DFT results

With PBE, we obtain for Dy6AuCd in Pm-3 (at 6 GPa) a lattice constant a of 5.855 Å, a density of 10.63 g/cm³, a mean distance to the nearest neighbour of 2.992 Å and a mean distance from the Dy site to its 14 nearest neighbours of 3.402 Å. Calculations on V₃CrO₈ in Cmmm (+0.5% biaxial strain in the (001) plane) with PBEsol yield a lattice constant a of 6.401 Å, a lattice constant b of 6.426 Å, a lattice constant c of 5.609 Å, a density of 4.790 g/cm³, a mean distance to the nearest neighbour of 1.888 Å and a shortest distance from Cr to its first shell of neighbours of 1.923 Å. Calculations on VSnS4 in P2/m (-1.5% biaxial strain in the (100) plane) with PBE+D3(BJ) (remark: not the ground state) yield a lattice constant a of 5.503 Å, a lattice constant b of 3.386 Å, a lattice constant c of 6.181 Å, a density of 4.295 g/cm³, a mean distance to the nearest neighbour of 2.404 Å and a shortest distance from V to its first shell of neighbours of 2.373 Å. Calculations on Ta₂TiC₃ in P3̄m1 (-3.6% uniaxial strain along [0001]) with PBE yield a lattice constant a of 3.169 Å, a lattice constant c of 7.387 Å, a density of 11.52 g/cm³, a mean distance to the nearest neighbour of 2.199 Å, a shortest distance from Ti to its first shell of neighbours of 2.188 Å and a longest distance from Ti to its first shell of neighbours of 2.188 Å. Calculations on WMoSe₂Te₂ in P6̄m2 (+1.2% biaxial strain in the (0001) plane) with rev-vdW-DF2 yield a lattice constant a of 3.459 Å, a lattice constant c of 13.47 Å, a density of 8.245 g/cm³, a mean distance to the nearest neighbour of 2.650 Å, a shortest distance from W to its first shell of neighbours of 2.725 Å and a longest distance from W to its first shell of neighbours of 2.725 Å. Calculations on AlGa₃N₂P₂ in P3m1 (+1.6% biaxial strain in the (0001) plane) with PBEsol yield a lattice constant a of 3.557 Å, a lattice constant c of 11.57 Å, a density of 4.271 g/cm³, a mean distance to the nearest neighbour of 2.060 Å, a shortest distance from Ga to its first shell of neighbours of 1.951 Å and a longest distance from Ga to its first shell of neighbours of 2.353 Å. With r²SCAN, we obtain for AgGaSiO4 in I212121 (at 3 GPa) a lattice constant a of 6.273 Å, a lattice constant b of 7.189 Å, a lattice constant c of 7.397 Å, a density of 5.369 g/cm³, a mean distance to the nearest neighbour of 1.759 Å and a mean distance from the Ag site to its 4 nearest neighbours of 2.289 Å. Calculations on Y2CdZrO6 in P21/c (-3% uniaxial strain along [100]) with PBE yield a lattice constant a of 8.861 Å, a lattice constant b of 5.428 Å, a lattice constant c of 5.787 Å, a density of 5.697 g/cm³, a mean distance to the nearest neighbour of 2.149 Å and a shortest distance from Cd to its first shell of neighbours of 2.194 Å. Calculations on Ni in Fm3̄m (no spin) with PBEsol yield a lattice constant a of 3.460 Å, a density of 9.413 g/cm³ and a mean distance to the nearest neighbour of 2.446 Å. In the lab, Ni (Fm-3m) shows a density of 8.9 g/cm³ (fibre). In the lab, Ni (fcc, Fm-3m) shows a = 3.54 Å (X-ray diffraction). Calculations on HfNCl in R3̄m (+0.8% biaxial strain in the (0001) plane) with PBE+D3(BJ) yield a lattice constant a of 3.603 Å, a lattice constant c of 27.50 Å, a density of 7.346 g/cm³, a mean distance to the nearest neighbour of 2.333 Å, a shortest distance from Hf to its first shell of neighbours of 2.125 Å and a longest distance from Hf to its first shell of neighbours of 2.151 Å. In the lab, unstrained HfNCl (R-3m) shows a = 3.577, c = 27.711 Å (single crystal, single-crystal X-ray diffraction). Calculations on GeSi₃C₃Sn in P3m1 (+1.2% biaxial strain in the (11-20) plane) with PBE yield a lattice constant a of 3.404 Å, a lattice constant c of 11.72 Å, a density of 4.443 g/cm³, a mean distance to the nearest neighbour of 2.011 Å, a shortest distance from Sn to its first shell of neighbours of 2.133 Å and a longest distance from Sn to its first shell of neighbours of 2.272 Å. With PBE, we obtain for Co3O4 in Fd-3m (remark: doubtful) a lattice constant a of 8.033 Å, a density of 6.170 g/cm³, a mean distance to the nearest neighbour of 1.892 Å, a shortest distance from Co to its first shell of neighbours of 1.876 Å and a longest distance from Co to its first shell of neighbours of 1.932 Å. Measurements on it find a = 8.063 Å (spinel, calcined catalyst powder, 36.8 nm crystallites, XRD) and a density of 6.07 g/cm³ (spinel). Calculations on Mg2CdZn3Se6 in P3m1 (-0.5% biaxial strain in the (11-20) plane) with PBEsol yield a lattice constant a of 4.084 Å, a lattice constant c of 20.16 Å, a density of 4.717 g/cm³, a mean distance to the nearest neighbour of 2.479 Å, a shortest distance from Zn to its first shell of neighbours of 2.433 Å and a longest distance from Zn to its first shell of neighbours of 2.482 Å. With LDA, we obtain for Ba₃HfO₅ in I4/mcm (remark: doubtful) a lattice constant a of 7.156 Å. Calculations on Lu2S3 in R-3c (-2% uniaxial strain along [11-20]) with PBEsol yield a lattice constant a of 6.679 Å, a lattice constant c of 18.12 Å, a density of 6.443 g/cm³, a mean distance to the nearest neighbour of 2.617 Å, a shortest distance from Lu to its first shell of neighbours of 2.615 Å and a longest distance from Lu to its first shell of neighbours of 2.706 Å. Experimentally, unstrained Lu2S3 (corundum, R-3c) has a density of 6.26 g/cm³. Experimentally, unstrained Lu2S3 (ε, Al2O3 structure, R-3c) has a = 6.722, c = 18.16 Å. Calculations on PbZn₂PAs in P4mm with PBE yield a lattice constant a of 4.149 Å, a lattice constant c of 7.011 Å, a density of 6.106 g/cm³ and a mean distance to the nearest neighbour of 2.612 Å. With LDA, we obtain for SnGe₄S₂Se₃ in R3m a lattice constant a of 3.882 Å, a lattice constant c of 48.71 Å, a density of 5.565 g/cm³, a mean distance to the nearest neighbour of 2.655 Å, a shortest distance from Sn to its first shell of neighbours of 2.715 Å and a longest distance from Sn to its first shell of neighbours of 2.715 Å. With r2SCAN+rVV10, we obtain for Si2C3 in R3m (at 6 GPa) a lattice constant a of 2.768 Å, a lattice constant c of 41.49 Å, a density of 3.338 g/cm³, a mean distance to the nearest neighbour of 1.727 Å, a shortest distance from Si to its first shell of neighbours of 1.760 Å and a longest distance from Si to its first shell of neighbours of 2.356 Å. Calculations on Nb5MoN6 in P-6m2 with LDA yield a lattice constant a of 2.935 Å, a lattice constant c of 16.38 Å, a density of 8.761 g/cm³, a mean distance to the nearest neighbour of 2.169 Å, a shortest distance from N to its first shell of neighbours of 2.146 Å and a longest distance from N to its first shell of neighbours of 2.191 Å. With PBEsol, we obtain for Nb₃P in I4̄2m (at 20 GPa) a lattice constant a of 9.888 Å, a lattice constant c of 4.850 Å, a density of 8.676 g/cm³, a mean distance to the nearest neighbour of 2.499 Å, a shortest distance from P to its first shell of neighbours of 2.493 Å and a longest distance from P to its first shell of neighbours of 2.515 Å. When Nb3P (P42/n) at ambient pressure is measured, the density is 7.875 g/cm³ (X-ray). Calculations on In2TeS in Ima2 (+2.4% biaxial strain in the (001) plane) with PBEsol yield a lattice constant a of 6.903 Å, a lattice constant b of 8.323 Å, a lattice constant c of 7.966 Å, a density of 5.650 g/cm³, a mean distance to the nearest neighbour of 2.798 Å and a shortest distance from Te to its first shell of neighbours of 2.827 Å. Calculations on ZrTiO₄ in P4̄m2 (at 5 GPa) with r²SCAN yield a lattice constant a of 3.474 Å, a lattice constant c of 5.125 Å, a density of 5.452 g/cm³, a mean distance to the nearest neighbour of 1.984 Å, a shortest distance from Zr to its first shell of neighbours of 2.013 Å and a longest distance from Zr to its first shell of neighbours of 2.013 Å. In experiments on ZrTiO4 (orthorhombic, Pbcn) at ambient pressure, the density is 5.15 g/cm³ (theoretical density from unit cell). Calculations on CsPbClI₂ in Pmmm with PBE yield a lattice constant a of 4.700 Å, a lattice constant b of 5.659 Å, a lattice constant c of 8.577 Å, a density of 4.581 g/cm³, a mean distance to the nearest neighbour of 3.285 Å and a shortest distance from Pb to its first shell of neighbours of 2.830 Å. With PBE, we obtain for HgZn₄Se₄Te in Imm2 (-2.4% biaxial strain in the (001) plane) a lattice constant a of 4.088 Å, a lattice constant b of 4.089 Å, a lattice constant c of 30.57 Å, a density of 5.885 g/cm³, a mean distance to the nearest neighbour of 2.520 Å and a shortest distance from Te to its first shell of neighbours of 2.624 Å. With PBEsol, we obtain for CaLa₂FeO₆ in R3̄ (+1% uniaxial strain along [0001]) a lattice constant a of 5.749 Å, a lattice constant c of 13.35 Å, a density of 6.123 g/cm³, a mean distance to the nearest neighbour of 2.025 Å, a shortest distance from Fe to its first shell of neighbours of 1.892 Å and a longest distance from Fe to its first shell of neighbours of 1.892 Å. With LDA, we obtain for In4TeSe2S in Fmm2 (-1.5% biaxial strain in the (001) plane) a lattice constant a of 6.567 Å, a lattice constant b of 11.03 Å, a lattice constant c of 11.30 Å, a density of 6.305 g/cm³, a mean distance to the nearest neighbour of 2.746 Å and a shortest distance from Te to its first shell of neighbours of 2.788 Å. Calculations on Al₄C₂Ge in R3m (at 2 GPa) with PBE yield a lattice constant a of 3.211 Å, a lattice constant c of 33.63 Å, a density of 3.394 g/cm³, a mean distance to the nearest neighbour of 2.124 Å, a shortest distance from Ge to its first shell of neighbours of 2.555 Å and a longest distance from Ge to its first shell of neighbours of 2.555 Å. With PBE+U, we obtain for RbVO2F2 in Pnma a lattice constant a of 8.348 Å, a lattice constant b of 6.767 Å and a lattice constant c of 8.441 Å. Calculations on InGa3S4 in P3m1 with r2SCAN+D3(BJ) yield a lattice constant a of 3.642 Å, a lattice constant c of 15.76 Å, a density of 4.147 g/cm³, a mean distance to the nearest neighbour of 2.377 Å, a shortest distance from Ga to its first shell of neighbours of 2.344 Å and a longest distance from Ga to its first shell of neighbours of 2.613 Å. With PBE+D3(BJ), we obtain for InGaSeTe in Cm (-1.5% biaxial strain in the (100) plane) a lattice constant a of 16.96 Å, a lattice constant b of 3.995 Å, a lattice constant c of 6.858 Å, a density of 5.622 g/cm³, a mean distance to the nearest neighbour of 2.607 Å and a shortest distance from Se to its first shell of neighbours of 2.504 Å. Calculations on PdAu in R3̄m (-1.2% uniaxial strain along [1-100]) with PBE yield a lattice constant a of 2.861 Å, a lattice constant c of 14.01 Å, a density of 15.08 g/cm³, a mean distance to the nearest neighbour of 2.861 Å, a shortest distance from Pd to its first shell of neighbours of 2.861 Å and a longest distance from Pd to its first shell of neighbours of 2.902 Å. Calculations on Hf₂Mo₃C₅ in R3̄m (+3% biaxial strain in the (0001) plane) with PBEsol yield a lattice constant a of 3.212 Å, a lattice constant c of 37.42 Å, a density of 10.50 g/cm³, a mean distance to the nearest neighbour of 2.215 Å, a shortest distance from C to its first shell of neighbours of 2.154 Å and a longest distance from C to its first shell of neighbours of 2.291 Å.